Computed values

Within r2SCAN with HSE06 band edges, hydrogen replacing oxygen (H_O) in B-Ta2O5 (C2/c) (8f site, fractional coordinates 0.11, 0.45, 0.97) (remark: further charges may be stable) is found to have a (+/0) defect level above the top of the valence band of 4.15 eV and a donor ionization energy (+/0) of 0.54 eV.
Within DFT (r2SCAN), ordered Hf0.5Ti0.5O2 (P-1) is found to have a ΔE_hull of 16 meV atom⁻¹, a crystal binding energy relative to isolated atoms of 7.28 eV per atom, a volumetric mass density of 7.40 g/cm^3 and a formation energy with SOC of -3.545 eV per atom. Measurements on HfTiO4 (Pbcn) find a density of 7.21 g/cm³. Measurements on HfTiO4 (orthorhombic alpha-PbO2 type, disordered, Pbcn) find a formation enthalpy of -2034 kJ/mol, or -3.513 eV/atom (powder, 298 K, oxide-melt solution calorimetry with tabulated oxide enthalpies).
the dolomite CaMg(CO3)2 (01-12) surface (C termination above O, from the bulk band edges) was studied in DFT (r2SCAN), where its CBM depth below vacuum equals 2.01 eV.
Within DFT (r2SCAN), the (201) surface of CoTi2S4 (C2/m) (ending in S over Ti, S and Co) is found to have a γ_surf of 0.56 J m-2.
Antimony replacing tellurium (Sb_Te) in In2TeSe4 (I4/m) (at the chemical potential limit most favorable to the defect) was studied in r2SCAN+rVV10 with HSE06 band edges, where its E_form at the VBM (q = +1) equals -0.06 eV, its E_form at the VBM (q = 0) equals 1.00 eV and its E_form at the VBM (q = -1) equals 2.71 eV.
Within hybrid DFT (HSE06), the B-type AlP3O9 (100) surface (P21/c) (2 O termination above Al, from the bulk band edges) is found to have a CBM depth below vacuum of 1.28 eV.
Within r2SCAN with HSE06 band edges, antisite gallium on the germanium sublattice (Ga_Ge) in Na2Ga2GeO6 (C2/m) (at the chemical potential limit most favorable to the defect) (remark: further charges may be stable) is found to have a formation energy ΔE_f with the Fermi level at the center of the bandgap of 0.51 eV.
the LaPdSbO6 (10-12) surface (P-31c) (2 O termination above 2 O and PdSb) was studied in DFT (r2SCAN), where its filled surface-state position with respect to the VB maximum equals 0.77 eV, its energy of the lowest unoccupied surface state below the CBM equals 0.58 eV and its tensile surface stress τ averaged over in-plane directions equals 0.9 N/m.
Within DFT (r2SCAN), a random solid solution of Te0.75Se0.25O3 (R-3c) is found to have an average nearest-neighbor distance d(Te–O) of 1.92 Å and an average nearest-neighbor distance d(Se–O) of 1.82 Å.
Within DFT (r2SCAN), a neutral vacant barium site (Vac_Ba) in ordered Ba0.5Sr0.5TiO3 (I4mm) (at the Ba-rich extreme) is found to have an E_form of 9.30 eV.
Within DFT (r2SCAN), the tetragonal Ru2Sn3 (001) surface (a half layer of RuSn2 termination above Ru) is found to have a tensile surface stress τ averaged over in-plane directions of 0.7 N/m.
Titanium replacing aluminum (Ti_Al) in wurtzite AlSb (P63mc) was studied in r2SCAN+rVV10 with HSE06 band edges, where its (+/0) defect level above the top of the valence band equals 0.32 eV, its donor ionization energy (+/0) equals 1.32 eV, its acceptor ionization energy (0/-) equals 0.94 eV and its (0/-) defect level below the bottom of the conduction band equals 0.70 eV.